Calculated properties

## ZrNbCrN3 (Imm2), -0.75% (001) biaxial strain
PBEsol results
electronic density of states near the Fermi level (within about 0.2 eV): 0.455 states/eV per atom
spin polarization near E_F: 5.64 %
max. atomic spin moment m_s: 2.260 μB
ΔE vs. the undeformed cell: 2.067 meV atom⁻¹
mean biaxial stress (tension positive): -4.014 GPa

## NbW3Se8 (P-6m2)
rev-vdW-DF2 results
E_form: -0.62 eV atom⁻¹

## Bi2SeTe2, atomically thin sheet
PBEsol results
remark: doubtful
ionization energy: 5.94 eV

## Cd4SSeTe2 (Pm)
MACE-MPA-0 (machine-learned potential) results
atomic volume: 32.1 A^3/atom

## ScAu2FeO4 (C2/m)
vdW-DF-cx results
remark: doubtful: it includes the strain energy of another functional's geometry
E_form: -1.66 eV atom⁻¹

## Ag10Cu2Sn3Sb (Pm)
r2SCAN results
atomic volume: 18.2 A^3/atom

## palladium diselenide (PdSe2) (Pa-3), (110) plane strained biaxially by +1.5%, remaining dimensions unchanged
TPSS results
electronic density of states near the Fermi level (within about 0.4 eV): 0.595 states/eV per atom

## SrCaRu2O6 (Imm2)
r2SCAN+rVV10 results
electronic density of states near the Fermi level (within about 0.2 eV): 0.285 states/eV per atom
spin polarization near E_F: -99.87 %
max. atomic spin moment m_s: 1.459 μB

## Cr4S3Se3 (R3), +1.6% uniaxial strain along [0001], other dimensions held
r2SCAN results
calculated direct band gap: 0.309 eV

## ordered Ge0.25Si0.75O2 (Pmmm)
SevenNet-l3i5 (machine-learned potential) results
relative energy vs. Immm ordering: 11.08 meV atom⁻¹

## MnFe2Si (R-3m), -2% (11-20) biaxial strain
PBE results
remark: doubtful
electronic density of states near the Fermi level (within about 0.4 eV): 0.731 states/eV per atom
max. atomic spin moment m_s: 2.497 μB
ΔE vs. the undeformed cell: 13.69 meV atom⁻¹
mean biaxial stress (tension positive): -10.37 GPa

## pretulite (scandium(III) phosphate), uniaxial strain ∥ [110]: -1.5%
r2SCAN results
calculated VBM–CBM gap: 5.30 eV
expt.: unstrained ScPO4 (I41/amd): optical gap = 7.5 eV (powder, exciton peak in VUV luminescence excitation spectrum)

## Zr2InC MAX phase, -1.5% (0001) biaxial strain
PBEsol results
electronic density of states near the Fermi level (within about 0.2 eV): 0.284 states/eV per atom
ΔE vs. the undeformed cell: 8.398 meV atom⁻¹
mean biaxial stress (tension positive): -4.735 GPa

## Mn3AlC (Pm-3m), at 10 GPa
PBEsol results
electronic density of states near the Fermi level (within about 0.2 eV): 0.712 states/eV per atom
spin polarization near E_F: -36.63 %
max. atomic spin moment m_s: 1.182 μB
expt.: Mn3AlC (perovskite type, Pm-3m) at ambient pressure: ordered moment = 1.25 μB (for Mn)

## ScRh6C2Te2 (Pm)
PBEsol results
lattice constant a: 7.253 Å
length of lattice vector b: 3.588 Å
lattice parameter c: 7.257 Å
density ρ: 9.431 g/cm3
average nearest-neighbor distance: 2.152 Å
∠(a, c) of the conventional cell: 118.6 degrees

## Sc4InN5 (R-3m)
PBEsol results
atomic volume: 11.5 A^3/atom

## lead zirconate titanate 50/50 (Pb2ZrTiO6) (P4mm)
PBE results
wavenumber of the lowest-lying optical phonon at the Brillouin zone centre (negative if imaginary): 46.15 cm⁻¹
average high-frequency dielectric constant: 6.172
direction-averaged n(0): 2.484
n_e − n_o: -0.085
expt.: PbZr0.5Ti0.5O3 (alloy, P4mm): refractive index = 2.54 (film, ellipsometry at 633 nm); PbZr0.5Ti0.5O3 (perovskite, P4mm): electronic permittivity = 5.64 (film, spectroscopic ellipsometry)

## MnTiO2Br2 (Pmm2)
vdW-DF-cx results
net magnetization: 0.00 Bohr magnetons per atom

## ordered Ga0.5Al0.5P (P3m1), uniaxial strain ∥ [11-20]: -1.5%
PBE results
m_h* (harmonic average over directions): 0.313 m₀
ΔE vs. the undeformed cell: 2.001 meV atom⁻¹
uniaxial stress (+ tensile, − compressive): -2.001 GPa

## B2AlP3 (Imm2)
PBEsol results
arithmetic mean of the Voigt and Reuss shear moduli: 92.58 GPa
Young's modulus (Voigt–Reuss–Hill average): 224.8 GPa
polycrystalline Poisson's ratio ν (Hill average): 0.214
Vickers hardness (empirical model): 13.98 GPa
polycrystalline longitudinal elastic wave velocity v_l: 9.589 km/s

## NbWTe4, atomically thin sheet
r2SCAN results
remark: doubtful: it includes the strain energy of another functional's geometry
E_form: -0.28 eV atom⁻¹

## Ba3SrSn4O12 (Pmm2), +2.4% uniaxial strain along [100], other dimensions held
PBE+D3(BJ) results
calculated VBM–CBM gap: 0.90 eV

## zinc metagermanate (ZnGeO3) (R3c), using the ZnSnO3 cell parameters
r2SCAN results
average electron effective mass: 0.17 m₀

## Sn2S3Se (P3m1), at 1.5 GPa
PBE+D3(BJ) results
remark: doubtful
electronic density of states near the Fermi level (within about 0.2 eV): 0.357 states/eV per atom

## Ti3B2Si (P63/mmc)
PET-MAD-S 1.6 (machine-learned potential) results
remark: without LO-TO splitting
maximum zone-center phonon frequency (no LO-TO splitting): 603 cm⁻¹

## Sc3PSe7 (R3m), at 4 GPa
PBE results
atomic volume: 23.8 A^3/atom

## PbTaSbO6 (F-43m)
LAK results
calculated direct band gap: 3.611 eV

## cubic perovskite barium zirconium oxide
PBEsol results
polycrystalline Poisson's ratio ν (Hill average): 0.242
polycrystalline longitudinal elastic wave velocity v_l: 6.916 km/s
transverse sound velocity v_t of the polycrystalline aggregate: 4.035 km/s
elastic-constant Debye temperature T_D: 541.4 K
expt.: Poisson's ratio = 0.237 (polycrystal, 96% dense, 298 K), Debye temperature = 544 K (from elastic constants, ultrasonic pulse echo)

## MgZnSeTe (Pmm2), +0.5% (001) biaxial strain
PBEsol+U results
ΔE vs. the undeformed cell: 0.192 meV atom⁻¹
mean biaxial stress (tension positive): 0.263 GPa

## β-Ge3N4 (P63/m)
PBEsol results
calculated VBM–CBM gap: 2.09 eV

## InCu7O4 (P2/m), -1.5% uniaxial strain along [001]
PBE results
ΔE vs. the undeformed cell: 0.368 meV atom⁻¹
uniaxial stress (+ tensile, − compressive): -0.545 GPa

## MnFeNi2 (Imm2), +0.5% (001) biaxial strain
PBEsol results
longest Mn bond length in the first coordination shell: 2.495 Å
lattice strain Δd/d_0 of the (001) planes: -0.531 %